Calculated properties

Within BEEF-vdW, NbGe₂ (#139) is found to have an atomic volume of 16.6 Å³/atom. Within HSE06 hybrid DFT, fluorite-type PtIn₂ (ε_biax = +2.4% in the (111) plane) is found to have an atomic volume of 22.4 Å³/atom. Experiment gives unstrained PtIn2 (Fm-3m) a volume of 21.37 Å³/atom (diffraction). Within DFT (PBEsol), Sc₂TaNbO₈ (#3) is found to have a static relative permittivity of 25.1. ZrVBi (I4/mmm) was studied in MGGAC, where its net spin moment equals 0.25 μB per atom. Ga₄AlP₃As₂ (#160) was studied in AM05, where its calculated bandgap equals 1.26 eV. Within r²SCAN+D3(BJ), RbKCaSnO₄ (#10) is found to have a maximum phonon frequency at Γ (simulation cell) of 539.3 1/cm and an energy relative to the composition-weighted average of K₂CaSnO₄ and Rb₂CaSnO₄ in their P2/m forms of -13.56 meV/atom. Within r2SCAN meta-GGA, Hf2RuCu (Fm-3m) (remark: without LO-TO splitting) is found to have a highest optical phonon frequency at Γ of 162 1/cm. Within r2SCAN meta-GGA, AlCu (#141) is found to have a DOS within ~0.2 eV of EF of 0.339 states/eV per atom, a Fermi-surface average of vF of 9.027 10⁵ m/s, an orientationally averaged unscreened plasma frequency of 7.920 eV, a bare in-plane plasma frequency ωp,ab of 8.161 eV, an intraband plasma energy for polarisation parallel to the c axis of 7.416 eV and an orientationally averaged ρλ figure of merit of 8.166 10⁻¹⁶ Ω m². Within PET-OMat-S (machine-learned potential), TaVMoRh (#216) is found to have an atomic volume of 15.4 Å³/atom. Within HSE06 hybrid DFT, NiAlP (#216) is found to have a DOS within ~0.2 eV of EF of 0.111 states/eV per atom. ZrAl3-type Pd3In (I4/mmm) (+2% biaxial strain in the (100) plane, other dimensions held) was studied in OFR2, where its calculated bandgap equals 0.00 eV. Within HSE06 hybrid DFT, SrTiSb (#139) (ε_biax = +0.5% in the (110) plane) is found to have a lowest zone-center optical phonon frequency (negative if imaginary) of 81.36 1/cm. Within HSE06 hybrid DFT, Rb₂SnF₂Cl₄ (#12) is found to have a calculated bandgap of 4.95 eV. Within DFT (PBEsol), Ni₂CuIn (#123) (using the Pd₂CuIn cell parameters) is found to have an orientationally averaged ρλ figure of merit of 17.89 10⁻¹⁶ Ω m², a ρ0λ within the basal plane of 23.17 10⁻¹⁶ Ω m² and a c-axis resistivity scaling figure of merit (ρ0λ) of 12.29 10⁻¹⁶ Ω m². Ba3SiO (Imma) was studied in PET-OMAD-S (machine-learned potential), where its atomic volume equals 29.7 Å³/atom. Ag₂Zn₂TeO₆ (#12) (at p = 4 GPa) was studied in r2SCAN meta-GGA, where its lowest zone-center optical phonon frequency (negative if imaginary) equals 40.93 1/cm.